[BLYP+D3(BJ)] Ga2AlAs3(010) slab in No. 44, 18.3 Å slab: calculated E_gap = 1.05 eV
[SevenNet-l3i5 (machine-learned potential)] CrWB2 in No. 38: mean atomic volume = 9.5 Å³ per atom
[optB88-vdW] ZrSnSe4 in P2/m, sheet, 1 layer: heat of formation = -0.71 eV/atom
[PBEsol] PdPtSi in No. 189: mean atomic volume = 14.3 Å³ per atom
[r2SCAN] Ga8Se5TeS2, sheet: calculated E_gap = 2.21 eV
[PBEsol] cubic SrF2(111) slab, 16.9 Å slab: CBM depth below vacuum = 1.39 eV
[PBEsol] AuIn2Sb2 in P-1, neutral Sb-on-Au antisite, 30-atom cell, from the pure elements: formation energy E_f = 1.12 eV
[PW91] Y2BNBr2, O substituting for N in a sheet, 1 in 4 (remark: doubtful: it includes the strain energy of another functional's geometry): substitution energy E_sub = -2.30 eV
[r2SCAN] In3AlP3Sb in No. 25 (remark: doubtful): hole conductivity effective mass (directional harmonic mean) = 0.181 m₀
[PET-OMAD-S (machine-learned potential)] Hg4Zn2Se2STe3 in No. 6: mean atomic volume = 28.7 Å³ per atom
[vdW-DF] WS2 in No. 194, 2D form, N = 3 layers: ionization potential (IP) = 5.56 eV; vs experiment: WS2 (R3m): ionisation energy 5.74 eV (film, 1 layer)
[r2SCAN] BaH2GeO4 in I-42d: m_e* = 0.43 m₀
[LDA] Cu2ZnSnS4 in I-42m, neutral Cu vacancy, 32-atom cell, from the pure elements: formation energy E_f = 0.86 eV
[PET-OMAD-S (machine-learned potential)] IrCuAl2 in Pmmm, neutral Cu vacancy, under -3% of biaxial strain in the (100) plane, 32-atom cell, from the pure elements: formation energy E_f = 0.39 eV
[r2SCAN] Sc3CoC4 in No. 71: DOS within ~0.2 eV of E_F = 0.341 states/eV per atom
[PBE] TiNiSi2(100) slab in No. 31, 3.8 Å slab: DOS within ~0.2 eV of E_F = 0.632 states/eV per atom
[optB88-vdW] CdSnPAs(11-20) slab in No. 160, 8.5 Å slab: CBM depth below vacuum = 4.73 eV
[PBE] CoGa, (110) surface slab, around 12 Å in thickness: DOS within ~0.2 eV of E_F = 0.599 states/eV per atom
[r2SCAN] ordered W0.75Mo0.25Si2 in No. 12, point defect Sn(Si) (site 1 of 3), 1 in every 24 substituted: DOS within ~0.4 eV of E_F = 0.105 states/eV per atom
[WC] Sr2S3 in No. 109 (remark: doubtful: it includes the strain energy of another functional's geometry): heat of formation = -1.68 eV/atom
[HSE06@PBE] Al4N3F3(100) slab in No. 5, 8.2 Å slab: calculated E_gap = 3.70 eV
[PBEsol] PbSnSSe in No. 25, point defect V(S)^{0}, 32-atom supercell, referenced to the pure elements: formation energy E_f = 1.82 eV
[PBEsol] Hf2ZrSnO8 in No. 1: Debye temperature Θ_D from the average sound velocity = 477.6 K
[PBEsol] MnZnS2(11-20) slab in No. 156, 5.8 Å slab (remark: not the ground state): E_surf = 0.53 J m-2
[PET-MAD-S 1.6 (machine-learned potential)] CaGa2GeTe in No. 186: lowest zone-center optical phonon frequency (negative if imaginary) = 35.25 cm-1
[PBEsol] Gd2O2Se(101) slab in No. 139, 3.6 Å slab: magnetization M = 2.80 μ_B/atom
[rigid-ion Morse (force field)] Li2SiO3 in No. 36: mean atomic volume = 10.0 Å³ per atom; vs experiment: volume 9.83 Å³/atom (298 K, diffraction)
[LDA] HfGeO4(100) slab in No. 119, 7.7 Å slab: ionization potential (IP) = 7.02 eV
[HSE06@PBE] GaAl2N2As in P21, (100) surface, 10.3 Å film: calculated smallest direct gap = 2.723 eV
[PBEsol] YGaAlN3 in No. 9, point defect Sn(Ga), 16.7% Sn substitution: calculated largest energy gap near the Fermi level = 2.180 eV, calculated ε(lowest unoccupied) − ε(highest occupied) = 0.000 eV
[PET-OMAD-S (machine-learned potential)] BiInSb2Te6 in Cm, sheet, 1 layer (remark: doubtful: it includes the strain energy of another functional's geometry): heat of formation = -0.16 eV/atom
[PBE+D3(BJ)] SnSi3C4 in P-43m, neutral Si-on-C antisite, 32-atom cell, from the pure elements: formation energy E_f = 2.87 eV